First-principles data

GGA-PBE run on fluorite-type AuIn2, -2% [110] uniaxial strain finished: average DOS within approximately ±0.2 eV of the Fermi level = 0.348 states/eV per atom, mean Fermi speed = 11.30 10⁵ m/s, strain energy per atom = 1.502 meV/atom, longitudinal stress in uniaxial tension (+) or compression (−) = -1.023 GPa
optB86b-vdW run on iridium (Ir), (001) biaxial strain, ε∥ = +3%, ε⊥ = 0 finished: average DOS within approximately ±0.2 eV of the Fermi level = 1.051 states/eV per atom, mean Fermi speed = 7.095 10⁵ m/s, Drude plasma energy ħω_p averaged over directions = 9.907 eV, ħω_p,ab = 9.970 eV, ħω_p,c = 9.782 eV, mean ρ0 × λ over crystal directions = 3.849 10⁻¹⁶ Ω m²; vs experimental value: Ir (Fm-3m): product of resistivity and mean free path = 3.8 10⁻¹⁶ Ω m² (film, 295 K, by Fuchs' model, Fuchs-Sondheimer fit of resistivity against thickness)
GGA-PBE run on Sc2BGe2 (space group I4/mmm) finished: average DOS within approximately ±0.2 eV of the Fermi level = 0.521 states/eV per atom
GGA-PBE run on L12 scandium trialuminide (space group #221), under biaxial strain of +0.8% in the (111) plane finished: average DOS within approximately ±0.2 eV of the Fermi level = 0.342 states/eV per atom, mean Fermi speed = 6.958 10⁵ m/s, strain energy per atom = 1.289 meV/atom, average in-plane stress (σxx + σyy)/2 (tensile > 0) = 1.488 GPa